Simulation summary

* tetragonal CaCrCl4 (#140): r2SCAN+rVV10 computed band gap 1.8 eV
* tetragonal Ba4Bi2O (#107): PBE ΔE_f -1.5 eV atom⁻¹
* KLiAlF5 (Cmcm): PBE ΔE_f -3.2 eV atom⁻¹
* rhombohedral RbEuO2 (#166): r2SCAN computed smallest valence-to-conduction band separation at the same k-point 0.56 eV
* Mn5P2Se2 (P63mc): r2SCAN+rVV10 ΔE_f -0.7 eV atom⁻¹
* hexagonal GdBeGa (#194): r2SCAN ΔE_f -0.4 eV atom⁻¹
* tetragonal ScPt4Al (#123): r2SCAN elastic shear modulus 92.7 GPa
* monoclinic Fe7V3O16 (#8): r2SCAN+U net spin moment 0.5 μB per atom
* orthorhombic Ta4Cu3Al3Si2 (#38): PBE V/N 14 Å³ per atom
* CaMnGe (Imm2): a learned potential, on a structure that the potential relaxed and DFT didn't V_MLIP (MLIP-relaxed geometry, not DFT-relaxed) 22.67 Å³ per atom, ΔE_f with both energy and relaxation from an ML potential instead of DFT -0.304 eV atom⁻¹, energy relative to competing phases from a machine-learning potential, on a geometry optimized with the potential but not with DFT 151 meV atom⁻¹ [experiment: CaMnGe (P4/nmm): volume = 21.53 Å³/atom (diffraction)]
* monoclinic ZrO2: r2SCAN K_0 189 GPa [experiment: bulk modulus = 159 GPa (powder, 298 K, synchrotron X-ray diffraction under hydrostatic pressure)]
* CaIr2O4 (R-3m): r2SCAN+rVV10 V/N 11 Å³ per atom
* tetragonal MnV2O6 (#98): PBE computed band gap 0.8 eV [experiment: MnV2O6 (C2/m): band gap = 1.31 eV (powder, diffuse reflectance)]
* tetragonal BeF2 (#131): PBE computed smallest valence-to-conduction band separation at the same k-point 7.92 eV
* trigonal Pt2HfO6 (#162): r2SCAN+rVV10 net spin moment 0.0 μB per atom
* tetragonal Mn6PdAu2 (#139): r2SCAN ΔE_f -0.3 eV atom⁻¹
* tetragonal BaReN2 (#123): r2SCAN net spin moment 0.0 μB per atom
* monoclinic CuMn(HF2)2F2 (#14): r2SCAN+U ρ_calc 3.31 g/cc, energy relative to the most stable decomposition products 34 meV atom⁻¹
* orthorhombic ScSnS2Br (#62): PBE net spin moment 0.0 μB per atom
* tetragonal BaMn2N2 (#139): r2SCAN ρ_calc 6.28 g/cc, energy relative to the most stable decomposition products 12 meV atom⁻¹, E_coh 4.28 eV atom⁻¹
* orthorhombic Cs2CoVCl6 (#51): r2SCAN ρ_calc 3.55 g/cc, energy relative to the most stable decomposition products -7 meV atom⁻¹, E_coh 3.67 eV atom⁻¹
* triclinic Na2CO3 (#2): PBE net spin moment 0.0 μB per atom
* Li3B2O4F (P21): HSE06 computed band gap 7.3 eV
* orthorhombic Ti5Al2 (#65): r2SCAN largest local moment 0.82 Bohr magnetons, volume magnetization μ_0M 0.00 T, spin polarization ratio at the Fermi energy (absolute value) 0.0 %, ferromagnetic stabilization energy relative to the lowest competing magnetic order -3 meV per magnetic atom
* FeCo2Ir2 (R-3m): r2SCAN ρ_calc 14.65 g/cc, energy relative to the most stable decomposition products 102 meV atom⁻¹, E_coh 5.67 eV atom⁻¹, D(E_F) 0.85 per eV per atom
* monoclinic Zn2(NH2)P (#5): r2SCAN ρ_calc 3.45 g/cc
* cubic Tl3TaTe4 (#217): PBE V/N 38 Å³ per atom
* monoclinic SrLaVTcO6 (#4): r2SCAN largest local moment 1.46 Bohr magnetons, volume magnetization μ_0M 0.10 T, ferromagnetic stabilization energy relative to the lowest competing magnetic order -208.9 meV per magnetic atom
* triclinic Cs2AgP7 (#1): r2SCAN V/N 38 Å³ per atom
* orthorhombic SrCaMn2O6 (#31): r2SCAN largest local moment 2.40 Bohr magnetons, volume magnetization μ_0M 0.00 T, ferromagnetic stabilization energy relative to the lowest competing magnetic order -60 meV per magnetic atom
* monoclinic LiCrMo2O8 (#3), element: Li: r2SCAN+U energy above the convex hull with all lithium removed 81 meV atom⁻¹
* rhombohedral Sr7Fe2O10 (#166): r2SCAN+U net spin moment 0.0 μB per atom